* V5MnOs4 (P4/mmm): MACE-MPA-0 (machine-learned potential) (remark: without LO-TO splitting) highest zone-center phonon frequency 293 cm⁻¹
* tetragonal CdHgSe2 (P-4m2, tetragonal): r2SCAN formation energy -0.49 eV per atom
* tetragonal MgMoO4 (I4_1/a, tetragonal): HSE06 volume 10.9 Å³ per atom [lab value: MgMoO4 (C2/m): volume = 13.23 Å³/atom (293 K, diffraction)]
* orthorhombic K2Pd2CoS4 (Fmmm, orthorhombic), ferromagnetic (100) sheets with alternating magnetization: PBEsol volume 22.1 Å³ per atom
* rhombohedral Zr2TiS3Se3 (R3, rhombohedral), [11-20] axis strained uniaxially by +1%: rev-vdW-DF2 (remark: doubtful: the gap is so narrow that the bands may be crossed or inverted) theoretical band gap 0.14 eV
* trigonal CsHgTlCl6 (P312, trigonal): PBEsol mean electron effective mass 0.85 electron masses
* orthorhombic Nb4Cu3Rh (Pmmm, orthorhombic): r2SCAN+rVV10 volume 14.8 Å³ per atom
* Mn3ZnSeTe3 (P3m1): HSE06 theoretical band gap 1.43 eV
* 1T-NbTe2, [11-20] axis strained uniaxially by -2.4%: PBEsol+DMFT largest lasting moment of a d shell in the paramagnet 0.211 μB, largest instantaneous moment of a d shell 1.771 μB, mass enhancement of the quasiparticles 1.146
* IrPt4Ni3 (I4/mmm): r2SCAN volume 13.5 Å³ per atom
* Rb2TeSeS4 (P1), +2.4% uniaxial strain along [001]: HSE06 theoretical smallest direct gap 2.070 eV, energy relative to the unstrained cell 0.563 meV/atom, uniaxial stress, positive in tension 0.220 GPa
* Ge2TeS3 (C2), +0.5% uniaxial strain along [010]: HSEsol theoretical smallest direct gap 2.689 eV, median energy of the optical transitions 5.966 eV
* orthorhombic FeGaIn (Pmmm, orthorhombic): MACE-MPA-0 (machine-learned potential) formation energy -0.02 eV per atom
* monoclinic Ti5Cr3C2N2 (C2, monoclinic): PET-OMat-S (machine-learned potential) formation energy -0.70 eV per atom
* InTeCl (C2/m): LDA (remark: doubtful: the cells may differ in a second way, such as a distortion that only some of them made, so their differences needn't come from the stated change) hole mass (harmonic mean over directions) 0.738 m_e
* monoclinic Cd3SbBr3 (Pm, monoclinic), lattice parameters set to Cd3SbI3 values: B3LYP theoretical smallest direct gap 1.534 eV
* Au2HgSiS2Se2 (Fmm2): LDA (remark: without LO-TO splitting) highest zone-center phonon frequency 456 cm⁻¹
* cubic KScHfTiO6 (F-43m, cubic): MACE-MPA-0 (machine-learned potential) (remark: without LO-TO splitting) highest zone-center phonon frequency 882 cm⁻¹
* orthorhombic CoCuO4 (Cmmm, orthorhombic): PBEsol (remark: doubtful; without LO-TO splitting) highest zone-center phonon frequency 695 cm⁻¹
* orthorhombic InS (Pnnm, orthorhombic), [001] axis strained uniaxially by +1.5%: PBEsol (remark: doubtful: it relaxed to a cell whose proportions differ from the given one's by over 8%) volume 23.0 Å³ per atom [lab value: unstrained InS (Pnnm): volume = 23.29 Å³/atom (diffraction)]
* C2H6N10O2 (P-1), +1% biaxial strain in the (001) plane: B1WC theoretical band gap 4.71 eV
* Ag2HgSiSe2Te2 (Pm), -2.4% uniaxial strain along [001]: PBEsol (remark: doubtful: the gap is so narrow that the bands may be crossed or inverted) theoretical band gap 0.10 eV
* tetragonal Cu8Sn (I4/mmm, tetragonal): LDA density of states within about 0.2 eV of the Fermi level 0.295 states/eV per atom
* Cs2KHS2O8 (C2/m): HSE06 formation energy -1.77 eV per atom
* orthorhombic Ta2MoO8 (Cmm2, orthorhombic): CHGNet 0.3.0 (machine-learned potential) lowest optical phonon at the zone centre (negative if imaginary) -169.0 cm⁻¹
* cubic ZrFeCo4 (F-43m, cubic), under biaxial strain of -1.2% in the (001) plane: PBEsol density 8.785 g/cm³, mean distance to the nearest neighbour 2.441 Å, shortest distance from Co to its first shell of neighbours 2.299 Å, longest distance from Co to its first shell of neighbours 2.357 Å, strain normal to the (001) plane 1.264 %
* C14H22Cl2Cu2N4O2 (P-1), at 6 GPa: DD-RSH-CAM theoretical smallest direct gap 2.327 eV
* Sc3TiSn2N2 (P3m1): SevenNet-l3i5 (machine-learned potential) elastic constant C44 56.26 GPa, Poisson's ratio (Hill average) 0.304, longitudinal speed of sound in a polycrystal 5.745 km/s, transverse speed of sound in a polycrystal 3.051 km/s, elastic Debye temperature 397.9 K
* tetragonal BaCaMo2O8 (I-4, tetragonal): r2SCAN volume 14.9 Å³ per atom
* rhombohedral Hg3MgSTe3 (R3m, rhombohedral): r2SCAN lowest optical phonon at the zone centre (negative if imaginary) 14.03 cm⁻¹
* Sr3Li4Si2 (C2/m): r2SCAN volume 25.6 Å³ per atom
* cubic AlN (Fm-3m, cubic): HSE06 lattice constant a 4.031 Å, density 4.157 g/cm³, mean distance to the nearest neighbour 2.015 Å, shortest distance from Al to its first shell of neighbours 2.015 Å, longest distance from Al to its first shell of neighbours 2.015 Å [lab value: a = 4.05 Å (rock-salt); AlN (wurtzite, P63mc): density = 3.26 g/cm³ (300 K)]